DFT results

Crystal & Space group & lab value & Method & Remark & Result \\
\hline
3R-GaSe & - & GaSe (P63/mmc): volume = 24.24 Å³/atom (diffraction) & PBE+D3(BJ) & - & volume 24.4 Å³/atom \\
NbMoO₄ & P4̄2₁m & - & CHGNet 0.3.0 (machine-learned potential) & doubtful: it relaxed to a cell whose proportions differ from the given one's by over 8% & shear modulus (Hill average) 42.87 GPa; Young's modulus (Hill average) 118.7 GPa; elastic constant C11 190.2 GPa; elastic constant C12 160.0 GPa; elastic constant C13 149.6 GPa; elastic constant C33 258.8 GPa \\